Simulation summary

D03 AlFe3 by HSE (remark: doubtful: the run may have ended in a false, metastable or unconverged electronic or spin state; without LO-TO splitting) → highest-frequency Γ mode without LO–TO splitting 295 cm^-1
C4HfNbSi2 in P3m1, No. 156, ε_biax = -2.25% in the (0001) plane, all other strains zero by PBEsol+SOC → DOS within ~0.2 eV of E_F 0.378 states/eV per atom
rock-salt BrNa by LDA → average volume per atom 24.3 Å^3/atom; vs measured: volume 26.65 Å³/atom (305 K, diffraction)
AlAs3Ga2InSb in Amm2, No. 38 by GGA-PBEsol → formation enthalpy -0.20 eV/atom